Computed values

| Crystal | Symmetry | Functional | Result | experimental value |
|---|---|---|---|---|
| In$_2$NAs | P3m1, No. 156 | LAK | volume per atom 23 Å3/atom | - |
| In$_3$As$_2$P | P3m1, No. 156 | PBE0 | theoretical electronic band gap 1.4 eV | In3As2P (alloy, F-43m): band gap 0.7 eV (0 K, transmission edge and photoluminescence) |